Formula & Symmetry & Case & Method & Calculated energy band gap [eV] & experimental value \\
\hline
WPb$_2$ & P6$_2$22 & (0001)-oriented surface, 5.0 Å film & PBEsol & 0.00 & - \\
ordered Si$_3$Sn$_{1.5}$Ge$_{0.5}$C & P3 & - & PBE & 0.60 & - \\
alpha-plumbous oxide & P4/nmm & - & HSE06@PBE & 2.01 & band gap = 1.9 eV (tetragonal, indirect) \\
CuPt-ordered In$_{0.5}$Ga$_{0.5}$As & R3m & (11$\bar{2}$0)-oriented surface, 8.3 Å film & PBEsol+D3 & 1.15 & bulk In0.5Ga0.5As (alloy, F-43m): band gap = 0.81 eV \\
sodium plumbite & P2$_1$2$_1$2$_1$ & - & PBEsol & 2.20 & - \\
HfTa2Ge6 & C222 & (001) surface, 13.7 Å film & PBEsol & 0.00 & - \\
La3YAl4O12 & Im-3m & - & HSE06 & 4.77 & - \\
dibismuth tritelluride & R$\bar{3}$m & two-dimensional (2D) nanosheet, 3 layers & HSE06@PBE & 0.72 & Bi2Te3 (R-3m): band gap = 0.1 eV (film, 2 layers, Scanning tunnelling spectroscopy) \\
dicesium trisulfide & Cmc2$_1$ & (100)-oriented surface, 7.6 Å film & PBE0@PBE & 3.56 & - \\
SnSiO4 & Cmmm & - & PBEsol & 2.07 & - \\
lithium metahafnate & C2/m & (100)-oriented surface, 18.7 Å film & rVV10 & 4.19 & - \\
Ir2Cu & I4/mcm & - & PBEsol & 0.00 & - \\